Computed values

1. NaSbS<sub>2</sub> (sodium antimony disulfide) [R-3m, no. 166]: optB86b-vdW volume per atom 23 A^3/atom [measured: NaSbS2 (P-1): volume 23.95 Å³/atom (diffraction)]
2. SCl2 [P-421m]: r²SCAN+rVV10 volume per atom 28 A^3/atom
3. Li3OsO4 [Cmmm]: r2SCAN volume per atom 9 A^3/atom
4. Li<sub>3</sub>Rh [Fm-3m, no. 225]: r2SCAN volume per atom 13 A^3/atom
5. BaSrTl<sub>6</sub> [P-6m2, no. 187]: r2SCAN volume per atom 32 A^3/atom
6. SnRe2O9 (tin rhenium oxide) [#15]: r2SCAN volume per atom 16 A^3/atom
7. PdS (palladium sulfide) [P4<sub>2</sub>/mmc, no. 131]: r²SCAN+rVV10 volume per atom 19 A^3/atom [measured: PdS (P42/m): volume 17.08 Å³/atom (diffraction)]
8. ScAl<sub>2</sub>B<sub>6</sub> [P6/mmm, no. 191]: PBEsol volume per atom 9 A^3/atom